First-principles data

r²SCAN run on Sr2IrVO6 (I4/m), +2% (110) biaxial strain finished: volume per atom = 12.1 Å³/atom
PET-OMAD-S (machine-learned potential) run on Al3As3N8 (P-6), at 15 GPa finished: volume per atom = 11.3 Å³/atom
PBEsol run on Ag6GaAlF12 (R-3m) finished: volume per atom = 13.7 Å³/atom
r²SCAN run on hcp Al (P6_3/mmc), -1% (0001) biaxial strain finished: volume per atom = 15.7 Å³/atom; vs observed: unstrained Al (Fm-3m): volume = 16.41 Å³/atom (diffraction)
PET-MAD-S 1.6 (machine-learned potential) run on FeNiB2 (Pmn21), +1.2% biaxial strain in the (001) plane finished: volume per atom = 7.8 Å³/atom
LDA run on CaPbHfTiO6 (I-4), +2% (110) biaxial strain finished: volume per atom = 12.3 Å³/atom
PBE run on ErCo6Si6 (P6/mmm) finished: volume per atom = 12.3 Å³/atom
PBE run on ordered Ta0.5Nb0.5P (Imm2), +1% (001) biaxial strain finished: volume per atom = 16.1 Å³/atom